DFT results

CdWMoO6, ultrathin sheet by PBEsol -> average DOS within approximately ±0.2 eV of the Fermi level 0.392 states/eV per atom
WTi3Si4 (space group Pmm2), +1% biaxial strain in the (001) plane by PBE -> average DOS within approximately ±0.2 eV of the Fermi level 0.495 states/eV per atom, strain energy per atom 2.418 meV/atom, average in-plane normal stress (+ tensile, − compressive) 2.952 GPa
Zr2HF (space group #115), pressure: 6 GPa by PBEsol+SOC -> average DOS within approximately ±0.2 eV of the Fermi level 0.436 states/eV per atom, avg. Fermi velocity v_F 3.375 10⁵ m/s
CoInSn2 (space group #187) by PBEsol (remark: doubtful) -> average DOS within approximately ±0.2 eV of the Fermi level 0.739 states/eV per atom
ZrNb2PdSi4 (space group #6) by LDA -> average DOS within approximately ±0.2 eV of the Fermi level 0.452 states/eV per atom
KTiS2 (space group #166), +3% (11-20) biaxial strain, out-of-plane dimension fixed by PBEsol -> average DOS within approximately ±0.2 eV of the Fermi level 0.445 states/eV per atom, avg. Fermi velocity v_F 1.724 10⁵ m/s, spin polarization near the Fermi level 73.37 %, maximum site-projected spin moment 0.877 μ_B
GeSiCSn (space group #25), pressure: 8 GPa by r2SCAN -> average DOS within approximately ±0.2 eV of the Fermi level 0.225 states/eV per atom, avg. Fermi velocity v_F 9.273 10⁵ m/s
PdCoGeSi (space group #31) by r2SCAN -> average DOS within approximately ±0.2 eV of the Fermi level 0.340 states/eV per atom
CuAl (space group #187), uniaxially strained by -2.25% along [0001] by PBE -> average DOS within approximately ±0.2 eV of the Fermi level 0.252 states/eV per atom, avg. Fermi velocity v_F 8.537 10⁵ m/s, strain energy per atom 4.612 meV/atom, σ (uniaxial, tension positive) -4.774 GPa
Ga2AlN2Sb (space group #119) by PBE+D3 -> average DOS within approximately ±0.2 eV of the Fermi level 0.323 states/eV per atom
Al2Ni (space group #225) by optB86b-vdW -> average DOS within approximately ±0.2 eV of the Fermi level 0.433 states/eV per atom, avg. Fermi velocity v_F 8.958 10⁵ m/s, G_Hill 53.22 GPa, Hill Young's modulus E_H 138.4 GPa, single-crystal elastic constant C11 189.0 GPa, single-crystal elastic constant C12 78.28 GPa
SnGe3 (space group #186), under uniaxial strain of +3% in the [0001] direction, other dimensions fixed by PBE -> average DOS within approximately ±0.2 eV of the Fermi level 0.079 states/eV per atom, strain energy per atom 7.943 meV/atom, σ (uniaxial, tension positive) 3.143 GPa
FeO (space group Fm-3m), +3% uniaxial strain along [111] by LDA -> average DOS within approximately ±0.2 eV of the Fermi level 0.850 states/eV per atom, avg. Fermi velocity v_F 2.739 10⁵ m/s, spin polarization near the Fermi level -59.96 %, maximum site-projected spin moment 3.487 μ_B; vs measured: FeO (Fm-3m): ordered moment = 4.03 μB (for Fe, for the composition Fe₀.₉₉O, at 8 K, by neutron diffraction, on a powder)
InNbS2Se2 (space group #6), uniaxially strained by -0.75% along [001] by PBE+rVV10L -> average DOS within approximately ±0.2 eV of the Fermi level 0.266 states/eV per atom
VReSe4 (space group #187) by PBE+D3(BJ) -> average DOS within approximately ±0.2 eV of the Fermi level 0.775 states/eV per atom, spin polarization near the Fermi level -3.19 %, maximum site-projected spin moment 0.471 μ_B
TiW (space group #65) by LDA -> average DOS within approximately ±0.2 eV of the Fermi level 1.310 states/eV per atom, avg. Fermi velocity v_F 4.321 10⁵ m/s
MgLiSn (space group #216), uniaxially strained by +3% along [111] by LDA -> average DOS within approximately ±0.2 eV of the Fermi level 0.429 states/eV per atom, avg. Fermi velocity v_F 8.320 10⁵ m/s, strain energy per atom 2.635 meV/atom, σ (uniaxial, tension positive) 1.265 GPa
MnCuZnAl (space group #99), pressure: 8 GPa by LDA -> average DOS within approximately ±0.2 eV of the Fermi level 0.440 states/eV per atom, avg. Fermi velocity v_F 4.209 10⁵ m/s, spin polarization near the Fermi level -26.45 %, maximum site-projected spin moment 2.154 μ_B
W (space group Pm-3n) by PBEsol -> average DOS within approximately ±0.2 eV of the Fermi level 0.299 states/eV per atom, energy relative to fcc -401.5 meV/atom
Ru3Ni (space group Immm), at 3 GPa by PBEsol -> average DOS within approximately ±0.2 eV of the Fermi level 1.098 states/eV per atom, avg. Fermi velocity v_F 3.488 10⁵ m/s
PtNiGeSi (space group Pm) by LDA -> average DOS within approximately ±0.2 eV of the Fermi level 0.265 states/eV per atom
Ti2Ru4IrAl3 (space group P4mm), -0.8% biaxial strain in the (001) plane by RPBE -> average DOS within approximately ±0.2 eV of the Fermi level 0.463 states/eV per atom
Pb2FeSe2Te (space group #156) by r2SCAN -> average DOS within approximately ±0.2 eV of the Fermi level 0.510 states/eV per atom, spin polarization near the Fermi level -90.91 %, maximum site-projected spin moment 3.394 μ_B
Al6SiGe (space group #187), uniaxially strained by +3% along [1-100] by PBE (remark: doubtful: the k-mesh, or the interpolation on it, may be too coarse) -> average DOS within approximately ±0.2 eV of the Fermi level 0.445 states/eV per atom